First-principles data

Formula & Space group & System & Functional & Remark & Result & measured \\
\hline
monoclinic BaBiO3 & C2/m & +1.5% uniaxial strain along [001] & DFT (PBEsol) & doubtful: the gap is so narrow that the bands may be crossed or inverted & theoretical lowest direct bandgap 0.919 eV & - \\
Ce2LaOSn & P4/mmm & - & DFT (PBEsol) & - & average volume per atom 23.1 Å³/atom & - \\
CoNi3Si4Ta4 & Pmm2 & - & DFT (PBEsol) & - & lowest optical-branch frequency at the BZ center (negative for an imaginary mode) 45.19 cm-1 & - \\
FeNi2Se4 & C2/m & spins 120° spiral & DFT-LDA & - & total magnetic moment per atom 0.00 μ_B/atom & - \\
GeNiTm & P6_3/mmc & on the lattice of TmAuGe & DFT (PBEsol) & - & average nearest-neighbour interatomic distance 2.738 Å; average distance from the Ni site to its 3 nearest neighbors 2.548 Å & - \\
CoFe7 & Fm-3m & - & r2SCAN meta-GGA & doubtful: the cell is unstable against strain in DFT & elastic stiffness constant C11 30.83 GPa; elastic stiffness constant C12 248.1 GPa; elastic stiffness constant C44 -17.74 GPa & - \\
PbSnZnSe3 & I4mm & - & HSE06 hybrid DFT & - & average volume per atom 26.3 Å³/atom & - \\
AsCuSSi & R3m & - & TASK & - & electron effective mass 0.27 m_0 & - \\
AsB2P & R3m & - & DD-PBE0 & - & theoretical energy band gap 1.63 eV & - \\
TiMoCo3Al3 & P-4m2 & - & PET-OMat-S (machine-learned potential) & - & average volume per atom 13.1 Å³/atom & - \\
Cu6TaTe8V & P-4m2 & - & r2SCAN meta-GGA & - & unit-cell edge length a 8.394 Å; length of lattice vector c 5.934 Å; crystallographic density D_x 6.489 g cm⁻³; average nearest-neighbour interatomic distance 2.579 Å & - \\
B5GaP6 & P3m1 & -3% biaxial strain in the (10-10) plane & GFN1-xTB (tight binding) & - & average volume per atom 12.9 Å³/atom & - \\
ilmenite MgO3Ti & - & R-3 order with 25% unlike pairs & rigid-ion Morse (force field) & - & average volume per atom 10.6 Å³/atom & MgO3Ti (R-3): volume 10.25 Å³/atom (diffraction) \\
Ir5TaV4 & P4/mmm & on the lattice of V4CrIr5 & r2SCAN meta-GGA & - & average nearest-neighbour interatomic distance 2.626 Å; average distance from the Ta site to its 12 nearest neighbors 2.764 Å & - \\
C2N2V3W & P-6m2 & - & PET-OMat-S (machine-learned potential) & - & shear modulus (VRH average) 180.8 GPa; polycrystalline Young's modulus (Hill) 454.5 GPa; elastic stiffness constant C11 520.4 GPa; elastic stiffness constant C12 154.0 GPa; elastic stiffness constant C13 208.1 GPa; elastic stiffness constant C33 655.6 GPa & - \\
rutile TaO2 & P42/mnm & +0.75% uniaxial strain along [100] & DFT (PBEsol) & - & average volume per atom 11.7 Å³/atom & unstrained TaO2 (I41/a): volume 11.31 Å³/atom (diffraction) \\